At the DFT (PBEsol) level, TaNbO4 (#31) shows a calculated band gap of 0.00 eV. According to hybrid DFT (HSE06), C6H6Cl6FeO9Ru2 (#2) (at 1 gigapascals) has a largest spin moment on one atom of 3.546 μB. At the DFT (r2SCAN) level, Sn4Ge5Si5 (R3m) (+2% biaxial strain in the (0001) plane) shows a volume of 25.9 Å³ per atom. At the DFT (PBEsol) level, Pt5PdCo6 (Immm) (+1.6% biaxial strain in the (001) plane) shows a longest distance from Pd to its first shell of neighbours of 2.667 Å and a strain normal to the (001) plane of -1.719 %. According to vdW-DF2, ZnFeCr3AlSe8 (#160) (remark: not the ground state) has a net magnetic moment of 0.92 μB per atom. According to hybrid DFT (HSE06), Au5Sn (#10) (remark: doubtful) has an elastic Debye temperature of 116.0 K. According to LDA+U, Cs3VO4 (Imm2) (on the lattice of Cs3TaO4) (remark: doubtful) has a hole mass (harmonic mean over directions) of 4.445 m_e. At the PBE0 level, nickel tantalate (#113) shows a largest spin moment on one atom of 1.730 μB and a median energy of the optical transitions of 10.32 eV. When NiTa2O6 (P42/mnm) is measured, the ordered moment is 1.93 μB (for Ni, at 2 K, by neutron diffraction, on a powder). At the PET-OMat-S (machine-learned potential) level, BaBiCuS2Se (#63) shows a lowest optical phonon at the zone centre (negative if imaginary) of 24.71 cm⁻¹. At the DFT (LDA) level, strontium thioaluminate (#97) (remark: doubtful: it includes the strain energy of another functional's geometry) shows a formation energy of -1.56 eV per atom. According to r2SCAN+rVV10, NiAs-type BaO (P63/mmc) (-0.8% biaxial strain in the (11-20) plane) has a volume of 20.1 Å³ per atom. At the hybrid DFT (HSE06) level, NbCr3C2N2 (#12) shows a volume of 8.7 Å³ per atom.